We ran r2SCAN+U on copper gold chromium oxide (CuAuCrO5) (space group R-3) and found that its largest local moment is 0.87 μB, its volume magnetization μ0M is 0.00 T and its E(lowest non-FM order) − E(FM) is -17 meV per magnetic atom.
When Ba3CS (space group C2) is calculated with DFT (r2SCAN) (remark: the magnetic order is undecided), the largest local moment is 0.08 μB, the volume magnetization μ0M is 0.02 T and the abs((N_↑ − N_↓)/(N_↑ + N_↓)) at EF is 11 %.
We ran DFT (r2SCAN) on vanadium manganese cobalt silicide (VMn3Co8Si4) (space group Pm-3m) and found that its largest local moment is 3.22 μB, its volume magnetization μ0M is 1.19 T, its abs((N_↑ − N_↓)/(N_↑ + N_↓)) at EF is 100 % and its E(lowest non-FM order) − E(FM) is 119 meV per magnetic atom.
We ran r2SCAN+rVV10 on chromium ruthenium sulfide (Cr2RuS5) (space group P-1) and found that its largest local moment is 2.61 μB, its volume magnetization μ0M is 0.00 T, its abs((N_↑ − N_↓)/(N_↑ + N_↓)) at EF is 0.00 % and its E(lowest non-FM order) − E(FM) is -97 meV per magnetic atom.
We ran DFT (r2SCAN) on NaTcO(AsO4) (space group Pna21) and found that its largest local moment is 1.50 μB, its volume magnetization μ0M is 0.00 T and its E(lowest non-FM order) − E(FM) is -126 meV per magnetic atom.
When gold iridium oxide (AuIrO4) (space group R-3) is calculated with DFT (r2SCAN), the largest local moment is 0.38 μB, the volume magnetization μ0M is 0.17 T, the abs((N_↑ − N_↓)/(N_↑ + N_↓)) at EF is 23 % and the E(lowest non-FM order) − E(FM) is 6.3 meV per magnetic atom.
When cadmium chromium sulfide (Cd7Cr22S40) (space group C2) is calculated with DFT (r2SCAN), the largest local moment is 2.87 μB, the volume magnetization μ0M is 0.58 T and the E(lowest non-FM order) − E(FM) is 4 meV per magnetic atom.
When manganese iron silicide (MnFeSi) (space group Pnma) is calculated with DFT (r2SCAN), the largest local moment is 3.14 μB, the volume magnetization μ0M is 1.60 T, the abs((N_↑ − N_↓)/(N_↑ + N_↓)) at EF is 42 % and the E(lowest non-FM order) − E(FM) is 129 meV per magnetic atom.
When Sr2ON2 (space group I41/amd) is calculated with DFT (r2SCAN), the largest local moment is 0.25 μB, the volume magnetization μ0M is 0.00 T and the E(lowest non-FM order) − E(FM) is -66 meV per magnetic atom.
We ran DFT (r2SCAN) on rhodium vanadium germanide (Rh2VGe) (space group I4/mmm) (remark: the magnetic order is undecided) and found that its largest local moment is 1.24 μB, its volume magnetization μ0M is 0.30 T, its abs((N_↑ − N_↓)/(N_↑ + N_↓)) at EF is 58 % and its E(lowest non-FM order) − E(FM) is 1 meV per magnetic atom.
When chromium boride (CrB2) (space group R-3m) is calculated with DFT (r2SCAN) (remark: the magnetic order is undecided), the largest local moment is 0.31 μB, the volume magnetization μ0M is 0.00 T, the abs((N_↑ − N_↓)/(N_↑ + N_↓)) at EF is 0.00 % and the E(lowest non-FM order) − E(FM) is -2 meV per magnetic atom. Experiment gives CrB2 (hexagonal C32 (AlB2-type), P6/mmm) an ordered moment of 0.5 μB (single crystal, for Cr, neutron scattering).
We ran DFT (r2SCAN) on the Re-Fe-Pt compound Re2FePt (space group P-6m2) and found that its largest local moment is 2.64 μB, its volume magnetization μ0M is 0.00 T, its abs((N_↑ − N_↓)/(N_↑ + N_↓)) at EF is 0.00 % and its E(lowest non-FM order) − E(FM) is -187 meV per magnetic atom.